DFT results

1. SiGe (Imm2, no. 44): Tersoff (force field) V/N 22.7 A^3/atom
2. SrGaB₂O₆ (R3̄, no. 148), under biaxial strain of -1% in the (0001) plane: HSE06 V/N 11.3 A^3/atom
3. Y₄AsP₂Se (P2/m, no. 10): BEEF-vdW V/N 23.6 A^3/atom
4. Ga3AlP3Sb (R3m): PET-OMAD-S (machine-learned potential) V/N 22.1 A^3/atom
5. MnRh₂Al₃ (P4/mmm, no. 123): AM05 V/N 12.8 A^3/atom
6. SrCu₂SiSe₂Te₂ (C2, no. 5): HSE06 V/N 26.3 A^3/atom
7. C₂HgN₂S₂ (C2/m, no. 12), external pressure of 2 GPa: r2SCAN+rVV10+SOC V/N 17.4 A^3/atom [measured: C2HgN2S2 (C2/m) at ambient pressure: volume = 20.12 Å³/atom (diffraction)]
8. BaSr₄Te₅ (C2/m, no. 12): MACE-MPA-0 (machine-learned potential) V/N 39.1 A^3/atom
9. Pt2AgAu5 (I4/mmm), -2% uniaxial strain along [110]: r2SCAN V/N 16.8 A^3/atom
10. TiRh2Ga (P4/mmm): PBEsol V/N 13.9 A^3/atom
11. Ga₄AlP₄As (Imm2, no. 44), under biaxial strain of +1.6% in the (010) plane: PBEsol V/N 21.2 A^3/atom
12. HfTi₂Te₆ (P3̄1m, no. 162): vdW-DF3-opt1 V/N 27.2 A^3/atom
13. GaAl₄BAs₆ (Cm, no. 8): r2SCANh+SOC V/N 21.1 A^3/atom
14. SnGeO₄ (Pmmm, no. 47): HISS V/N 10.5 A^3/atom
15. Ru₂CuAl₉ (P3̄m1, no. 164): PBEsol V/N 14.2 A^3/atom
16. Ca₂BeN₂ (I4/mmm, no. 139): revTPSS V/N 14.6 A^3/atom
17. MgYAgAu (I4/mmm, no. 139): PET-OMAD-S (machine-learned potential) V/N 20.1 A^3/atom
18. HgMgSe₂ (Pmc2₁, no. 26), under biaxial strain of +1.2% in the (001) plane: HSE06 V/N 28.3 A^3/atom
19. TiCo₂Ge (I4/mmm, no. 139): r2SCAN V/N 12.2 A^3/atom
20. CoNi3Cu2Sn2 (Fmmm): PBEsol V/N 12.7 A^3/atom
21. VRh (P2/m, no. 10): r2SCAN+rVV10 V/N 13.3 A^3/atom [measured: VRh (P4/mmm): volume = 13.58 Å³/atom (diffraction)]
22. HgGa₄As₄S (R3m, no. 160): HISS V/N 22.9 A^3/atom
23. TiRhZn (P4mm, no. 99): HSE06 V/N 14.6 A^3/atom
24. Cs₂HgPbCl₆ (Fm3̄m, no. 225): PET-MAD-S 1.6 (machine-learned potential) V/N 33.1 A^3/atom